Compound, Symmetry, Theory, Remark, Result, expt.
Mg6PtO8, Cmmm, r²SCAN with spin-orbit coupling, -, spin splitting at the valence edge in r2SCAN 0.000 meV; Rashba coefficient of the valence edge in r2SCAN 0.00 eV Å; spin splitting at the conduction edge in r2SCAN 0.000 meV; Rashba coefficient of the conduction edge in r2SCAN 0.00 eV Å; valley splitting of the valence edge in r2SCAN 0.000 meV, -
MgNi11, P4/mmm, r2SCAN, -, net moment 0.61 μB/atom, -
Ni12Fe7O24, C2/m, r²SCAN+U, the magnetic order is undecided, net moment 0.31 μB/atom, -
NaNO3, Ccc2, DD-r²SCANH, -, excess of the least direct gap over the band gap by DD-r2SCANH 0.00 eV, -
Ni5O8, C2/m, r²SCAN+U, -, net moment 0.00 μB/atom, -
RaCaSn, Pnma, r2SCAN, -, net moment 0.00 μB/atom, -
K2V5O13, C2, r²SCAN+U, -, calculated least direct gap 1.22 eV, -
Cs2TiF6, P-3m1, PBE, -, volume 20.0 Å³/atom, "volume 18.59 Å³/atom (295 K, diffraction)"
NaNi3AlO5, P21/m, r2SCAN, -, energy of formation -1.78 eV/atom, -
Hf2TaPt3Sn3, I-4m2, PBE, -, density 12.76 g/cm³; energy above competing phases 86 meV/atom; cohesive energy 5.94 eV/atom; states at Fermi level 0.62 per eV per atom, -
TiTaOs2, P4/mmm, PBE, -, energy of formation -0.47 eV/atom, -
ScNi2B2, I4/mmm, r²SCAN+rVV10, -, density 6.08 g/cm³; energy above competing phases 17 meV/atom; cohesive energy 5.95 eV/atom; states at Fermi level 0.62 per eV per atom, -
LiAgF3, P21/c, r2SCAN, -, largest atomic moment 0.46 μB; magnetisation 0.00 T; lead of parallel spins over the best other order -76 meV per magnetic atom, -
Cr3SbS6, R3, r2SCAN, -, largest atomic moment 2.89 μB; magnetisation 0.55 T; size of the spin polarisation at Fermi level 100 %; lead of parallel spins over the best other order 32 meV per magnetic atom, -
Ta2O5, Pmmm, r2SCAN, -, energy of formation -2.98 eV/atom, "Ta2O5 (phase not stated): formation enthalpy -2031.8 kJ/mol, or -3.0083 eV/atom"
NaZr2TiF11, C2/m, r2SCAN, -, density 3.49 g/cm³; energy above competing phases 18 meV/atom, -
LiIn2AlS5, P21, PBE, -, volume 24.4 Å³/atom, -
MnCo4Ni, P-3m1, r2SCAN, -, energy of formation -0.04 eV/atom, -
Li2MoO4, P63, PBE, -, energy of formation -2.17 eV/atom, Li2MoO4 (R-3): formation enthalpy -363.36 kcal/mol (298 K)
Li4Pd5O12, C2/c, r2SCAN, -, energy of formation -1.05 eV/atom, -
AgNbCl6, R-3, r²SCAN+rVV10, -, energy of formation -1.35 eV/atom, -
AgTaO3, R-3c, HSE06, -, net moment 0.00 μB/atom, -
NaTl2Sb, P4/mmm, r2SCAN, -, volume 28.3 Å³/atom, -
LaY2GaO6, Cmc21, r²SCANh, -, calculated least direct gap 5.52 eV; density 5.72 g/cm³, -
Si2NH7, P21, r²SCAN+D4, -, density 1.13 g/cm³; energy above competing phases 68 meV/atom, -
KAu3S2, R-3m, r²SCAN+rVV10, -, density 6.66 g/cm³; energy above competing phases 42 meV/atom; cohesive energy 3.51 eV/atom, -
Ge5As4Te5, R3m, r²SCAN+D4, -, net moment 0.00 μB/atom, -
FeCr2Se4, Fd-3m, r2SCAN, -, density 5.43 g/cm³; energy above competing phases 4 meV/atom; cohesive energy 3.82 eV/atom; states at Fermi level 0.07 per eV per atom, "FeCr2Se4 (monoclinic, NiAs-related, C2/m): density 5.71 g/cm³ (X-ray)"
Cs2MgVF6, Fm-3m, r²SCAN+U, -, volume 15.2 Å³/atom, -
CuFe2O4, P21/m, r2SCAN, -, net moment 0.14 μB/atom, CuFe2O4 (spinel): saturation moment per atom 0.186 μB
Rb2TlScF6, Fm-3m, r²SCAN0, -, net moment 0.00 μB/atom, -
LuZnGe, P63/mmc, r2SCAN, -, bulk modulus 89 GPa, -